Fr$_2$CuAmCl$_6$ (Fm$\bar{3}$m) | hybrid DFT (HSE06) | computed direct gap E$_g$^dir: 1.22 eV
Gd$_3$NiSi$_2$ (Pnma) | DFT (r2SCAN) | magnetisation μ$_{0M}$: 1.93 T | spin polarization ratio at the Fermi level: 49 % [lab value: net moment = 3.6 μB/atom (by magnetisation measurements, on an annealed sample)]
Hf4AlSnN2 (P-6m2) | DFT (r2SCAN) | PDOS(E$_F$) of hafnium 5d orbitals per eV per atom of Hf: 0.50 | PDOS(E$_F$) of aluminum 3p orbitals per eV per atom of Al: 0.14 | PDOS(E$_F$) of tin 5s orbitals per eV per atom of Sn: 0.017 | PDOS(E$_F$) of tin 5p orbitals per eV per atom of Sn: 0.16 | PDOS(E$_F$) of nitrogen 2p orbitals per eV per atom of N: 0.069
Mo$_2$Al$_8$Si (C2/m) | DFT (r2SCAN) | NN Mo–Si separation: 2.36 Å | distance between nearest aluminum atoms: 2.58 Å | NN Mo–Al separation: 2.62 Å
K2Hf2S5 (C2/c) | r2SCAN+rVV10 | average partial charge on potassium by Bader partitioning: 0.83 e | average partial charge on hafnium by Bader partitioning: 2.19 e | average partial charge on sulfur by Bader partitioning: -1.21 e
Fr$_2$KErCl$_6$ (Fm$\bar{3}$m) | r2SCAN+rVV10 shifted to the HSE06 gap (remark: 4f levels left out) | long-wavelength refractive index: 1.67 | electronic dielectric constant: 2.77 | n(589 nm): 1.69 | Abbe number V$_d$: 45 | threshold energy for direct absorption of 1 per micrometer: 6.62 eV | computed absorption onset relative to the band gap: 0.20 eV
CaMg$_6$Ni$_6$ (Immm) | DFT (r2SCAN) | principal EFG component V$_{zz}$ at the Ca site: -0.34 ×10²¹ V/m² | EFG asymmetry parameter η at the Ca site: 0.41 | magnitude of the Ca quadrupole coupling constant: 0.335 MHz | highest zero-field quadrupole resonance frequency of the Ca nuclei: 0.070 MHz
KNa3Al4Si4O16 (P63) | hybrid DFT (HSE06) | computed direct gap E$_g$^dir: 6.47 eV | computed electronic band gap E$_g$ with SOC included: 6.46 eV
La5PtGa2 (Pbam) | DFT (r2SCAN) | L* value: 81 | CIELAB a*: 0.00 | b* coordinate in CIELAB colour space: 3 | chroma C*: 3
Na2MgHfSe4 (P2/m) | DFT (r2SCAN) | effective hole mass parallel to b: 0.44 m_e | effective hole mass along a direction 2° from the a axis: 1.0 m_e | effective hole mass along a direction tilted 2° from the normal to the a–b plane: 5.5 m_e
La$_3$AsP$_2$ (I4/mmm) | r2SCAN+rVV10 | average partial charge on lanthanum by Bader partitioning: 1.70 e | average partial charge on arsenic by Bader partitioning: -1.66 e | average partial charge on phosphorus by Bader partitioning: -1.73 e
PbMn2OsO8 (Cmmm) | r2SCAN+U | total DOS at the Fermi energy calculated with SOC: 0.16 per eV per atom
Sc$_2$Ti$_3$Ga$_4$ (P2$_1$/c) | DFT (r2SCAN) | average partial charge on scandium by Bader partitioning: 1.51 e | average partial charge on titanium by Bader partitioning: 1.15 e | average partial charge on gallium by Bader partitioning: -1.61 e
Cu$_2$MgSbSe$_4$ (I$\bar{4}$2m) | r2SCAN+rVV10 | absorption cross section per unit volume of a small sphere in water from 400 to 700 nm: 11 μm²/μm³ | absorption cross section per unit volume of a small sphere in water from 700 to 1350 nm: 4.8 μm²/μm³
Ba3Sn2Bi2 (C2/m) | r2SCAN+rVV10 | heat of formation: -0.82 eV per atom
NH$_4$CaBr$_3$ (Pnma) | r2SCAN+rVV10 | heat of formation: -1.17 eV per atom